Computed values

MnNbO₄ (No. 109)
functional: r2SCAN+U
volume: 11.2 Å³/atom

half-Heusler LiAlSi
functional: r2SCAN
volume: 17.3 Å³/atom
experiment: volume 17.38 Å³/atom (diffraction)

Na3Sr2Ir3O12 (P-62m)
functional: PBE
volume: 13.3 Å³/atom

ZrTaOs₂ (No. 221)
functional: r2SCAN
volume: 16.7 Å³/atom

Zr(OH)₄ (No. 65)
functional: r2SCAN+D4
volume: 7.9 Å³/atom

cubic perovskite CsHgF3 (Pm-3m)
functional: HSE06
volume: 19.6 Å³/atom
experiment: volume 19.09 Å³/atom (diffraction)

TlInBr₂ (No. 51)
functional: r2SCAN
volume: 33.5 Å³/atom

BaFeAlH6 (P312)
functional: r2SCAN
volume: 10.3 Å³/atom